Computed values

When SrCaNb2O6 in Imm2, No. 44 is calculated with GGA-PBEsol, the formation enthalpy is -2.91 eV/atom.
When TiWNi2Si4 in P2/m, No. 10 is calculated with GGA-PBEsol (remark: doubtful: it includes the strain energy of another functional's geometry), the formation enthalpy is -0.41 eV/atom.
We ran GGA-PBEsol on Ga3P2Sb in I-4m2 (-3% biaxial strain in the (110) plane) and found that its lattice parameter a is 4.000 Å, its unit cell dimension c is 16.45 Å, its crystallographic density D_x is 4.963 g cm⁻³, its ⟨d_NN⟩ is 2.397 Å, its shortest Ga–neighbor distance in the first coordination shell is 2.367 Å and its maximum distance from Ga to its first-shell neighbors is 2.551 Å.
When Gd2Pd2Pb in P4/mbm, No. 127 is calculated with PBE+U, the atomic volume is 23.5 Å^3/atom. Experimentally, it has a volume of 22.54 Å³/atom (diffraction).
When SnSi3 in R3m, No. 160 is calculated with DFT-LDA, the atomic volume is 22.6 Å^3/atom.
When Ba2Hf2O5S in Pmmm, No. 47 is calculated with GLLB-SC, the calculated E_g is 4.34 eV.
When In2Ga2Sb3P in R3m, No. 160 is calculated with GGA-PBE, the DOS at the Fermi level is 0.115 states/eV per atom.
When Zr5CuSb3 in P63/mcm is calculated with GGA-PBE, the crystallographic density D_x is 7.801 g cm⁻³, the ⟨d_NN⟩ is 2.835 Å, the lattice parameter a is 8.633 Å, the unit cell dimension c is 5.838 Å and the average distance from the Cu site to its 8 nearest neighbors is 2.763 Å. In the lab, it shows a = 8.526, c = 5.786 Å (Hf5Sn3Cu type).
We ran GGA-PBEsol on WCoNiSi6 in P3m1 and found that its crystallographic density D_x is 6.336 g cm⁻³, its ⟨d_NN⟩ is 2.306 Å, its lattice parameter a is 3.695 Å, its unit cell dimension c is 10.42 Å and its average distance from the W site to its 8 nearest neighbors is 2.574 Å.
We ran GGA-PBE on MgCd2Zn2O5 in C2/m and found that its average distance from the O site to its 6 nearest neighbors is 2.265 Å.
When SnC2Si9 in P3, No. 143 (-1% biaxial strain in the (0001) plane) is calculated with GFN1-xTB (tight binding), the hole eff. mass (directional harmonic avg.) is 0.712 m0, the strain energy is 2.858 meV/atom and the mean in-plane stress σ_∥ (positive = tensile) is -2.536 GPa.
We ran PET-MAD-S 1.6 (machine-learned potential) on Sb4GaVSe10 in Cm, No. 8 (remark: without LO-TO splitting) and found that its ω_max(Γ) is 343 cm^-1.
We ran GGA-PBEsol on CuGa2Al3O8 in Cm, No. 8 (+1.12% shear strain between [001] and [010]) (remark: doubtful: the cell may not be fully relaxed) and found that its strain energy is 0.303 meV/atom and its τ is 0.805 GPa.
When B3AlP2Sb2 in Amm2, No. 38 (+5.4% shear strain between [100] and [010]) is calculated with LAK, the density of electronic states g(E) within roughly 0.2 eV on either side of the Fermi level is 0.138 states/eV per atom.
When YScO3 in I4/mcm, No. 140 is calculated with r²SCAN, the energy relative to the R-3c phase is 109.0 meV/atom.
We ran PET-MAD-S 1.6 (machine-learned potential) on WS3 in P6/mmm, No. 191 and found that its atomic volume is 27.1 Å^3/atom.
When Ca2ZrTiO6 in Pmm2, No. 25 is calculated with GGA-PBEsol, the hole eff. mass (directional harmonic avg.) is 1.625 m0.
When LiMoP2O8 in P21/c (-1.5% uniaxial strain along [100]) is calculated with GGA-PBE, the atomic volume is 12.4 Å^3/atom.
When Y2O3 in R-3c, No. 167 (on the lattice of In2O3) is calculated with GGA-PBE, the lowest optical-branch frequency at the BZ center (negative for an imaginary mode) is 160.3 cm^-1 and the orientationally averaged electronic relative permittivity ε_r,∞ is 4.196. In experiments on unstrained Y2O3 (Ia-3), the electronic permittivity is 3.64.
We ran DFT-LDA on Sb2S3 in P-3m1 and found that its elastic constant C33 is 49.31 GPa, its elastic constant C44 is 11.36 GPa and its Poisson's ratio (Voigt–Reuss–Hill average) is 0.300.
We ran r²SCAN on HfSiCSn in R3m, No. 160 (at 3 GPa) and found that its density of electronic states g(E) within roughly 0.2 eV on either side of the Fermi level is 0.365 states/eV per atom.
We ran GGA-PBEsol on HfMo2N3 in P-3m1 and found that its crystallographic density D_x is 11.02 g cm⁻³, its ⟨d_NN⟩ is 2.186 Å and its lattice parameter a is 2.892 Å.
We ran PBE+D3(BJ) on BiAlO3 in P63/mmc, No. 194 and found that its hole eff. mass (directional harmonic avg.) is 1.245 m0.
We ran HSE06@PBE on HfGeO4 in P-4m2 (on the lattice of HfSnO4) and found that its calculated minimum vertical band gap is 1.663 eV.